Calculated properties

With r²SCAN, we obtain for WC-type NbN in P-6m2 (-3% biaxial strain in the (10-10) plane, other dimensions held) a density of states within about 0.2 eV of the Fermi level of 0.097 states/eV per atom, a Drude plasma energy (mean over directions) of 1.897 eV, a resistivity times mean free path, ρλ (mean over directions) of 55.23 10⁻¹⁶ Ω m², an energy relative to the unstrained cell of 55.42 meV/atom and a mean in-plane stress, positive in tension of -29.21 GPa. In the lab, NbN (Fm-3m) shows a plasma energy of 9.15 eV (film, Drude-Lorentz fit to a published dielectric function).
Calculations on NbTiMo2Si4 in Pm with HISS yield a density of states within about 0.2 eV of the Fermi level of 0.333 states/eV per atom.
Calculations on Ag2Rh3Zn in P4/mmm with LAK yield a density of states within about 0.2 eV of the Fermi level of 0.958 states/eV per atom, a spin polarisation near the Fermi level of -59.35 % and a largest spin moment on one atom of 1.108 μB.
With HSE, we obtain for Ta3NbAsSb3 in Cm a density of states within about 0.2 eV of the Fermi level of 0.185 states/eV per atom.
With GGA-PBEsol, we obtain for Rh3Sn in P63/mmc a density of states within about 0.2 eV of the Fermi level of 0.827 states/eV per atom.
Calculations on Hf2Al in P-62m (at the lattice parameters of Ti2Al) with DFT-LDA yield a density of states within about 0.2 eV of the Fermi level of 0.718 states/eV per atom.
Calculations on GaAl3N3As in Amm2 with rSCAN yield a density of states within about 0.2 eV of the Fermi level of 0.072 states/eV per atom.
Calculations on TaPt in Pmma with r²SCAN+SOC yield a density of states within about 0.2 eV of the Fermi level of 0.747 states/eV per atom and a mean Fermi velocity of 3.915 10⁵ m/s.
Calculations on Cd5S2Se2Te in R3m with r²SCAN yield a density of states within about 0.2 eV of the Fermi level of 0.115 states/eV per atom.
Calculations on CaYGe2 in Amm2 with HSE yield a density of states within about 0.2 eV of the Fermi level of 0.444 states/eV per atom and a mean Fermi velocity of 4.524 10⁵ m/s.
With LDA+SOC, we obtain for TaTiMo2Si4 in Pm a density of states within about 0.2 eV of the Fermi level of 0.527 states/eV per atom.
Calculations on Ca4La4IrRu in I4/mmm ((001) plane strained biaxially by +1%, remaining dimensions unchanged) with GGA-PBEsol yield a density of states within about 0.2 eV of the Fermi level of 0.874 states/eV per atom, an energy relative to the unstrained cell of 2.016 meV/atom and a mean in-plane stress, positive in tension of 0.992 GPa.
With HSEsol, we obtain for ordered W0.625Mo0.375 in Pm a density of states within about 0.2 eV of the Fermi level of 0.307 states/eV per atom.
Calculations on Cu2ZnPbO4 in C2/m (at the lattice parameters of Cu2ZnSnO4) with r²SCAN-L yield a density of states within about 0.2 eV of the Fermi level of 0.270 states/eV per atom.
With DFT-LDA, we obtain for awaruite (Ni3Fe) a density of states within about 0.2 eV of the Fermi level of 0.717 states/eV per atom, a mean Fermi velocity of 3.083 10⁵ m/s, a spin polarisation near the Fermi level of -57.49 % and a largest spin moment on one atom of 3.010 μB. In the lab, it shows an ordered moment of 2.97 μB (Cu3Au type (L1_2), for Fe, 298 K, neutron diffraction and magnetization).
Calculations on V2NSb in P63/mmc (at the lattice parameters of V2NAs) with MS-PBEl yield a density of states within about 0.2 eV of the Fermi level of 0.965 states/eV per atom.
Calculations on L12 TaIr3 in Pm-3m with HSE yield a density of states within about 0.2 eV of the Fermi level of 0.216 states/eV per atom and a mean Fermi velocity of 8.345 10⁵ m/s.
With r²SCAN, we obtain for ordered Ta0.5Nb0.5Mo2 in P-3m1 a density of states within about 0.2 eV of the Fermi level of 0.456 states/eV per atom.
Calculations on Nb3TiMo4 in P4/mmm with GGA-PBEsol yield a density of states within about 0.2 eV of the Fermi level of 0.897 states/eV per atom, a shear modulus (Hill average) of 66.66 GPa, a Young's modulus (Hill average) of 181.6 GPa, an elastic constant C11 of 360.1 GPa, an elastic constant C12 of 148.2 GPa and an elastic constant C13 of 151.1 GPa.
With HSE, we obtain for Nb2Ta4Mo3 in P-3m1 a density of states within about 0.2 eV of the Fermi level of 0.754 states/eV per atom.
Calculations on CsCl-type FeSi (+2% (110) biaxial strain) with r²SCAN (remark: doubtful: the average over energy may be far from the value at the Fermi level itself, and can even change the other way) yield a density of states within about 0.2 eV of the Fermi level of 0.310 states/eV per atom.
Calculations on Pt3Ag in P4/mmm with BEEF-vdW yield a density of states within about 0.2 eV of the Fermi level of 1.478 states/eV per atom and a mean Fermi velocity of 2.792 10⁵ m/s.
Calculations on YRu2P2 in I4/mmm (sheared by +3.38% between the [100] and [001] axes) with HSE yield a density of states within about 0.2 eV of the Fermi level of 0.265 states/eV per atom, an energy relative to the unstrained cell of 6.115 meV/atom and a shear stress of 3.742 GPa.
Calculations on Sc3GeSe2 in Immm (+3% [100] uniaxial strain) with TM yield a density of states within about 0.2 eV of the Fermi level of 0.334 states/eV per atom, an energy relative to the unstrained cell of 6.352 meV/atom and a uniaxial stress, positive in tension of 3.491 GPa.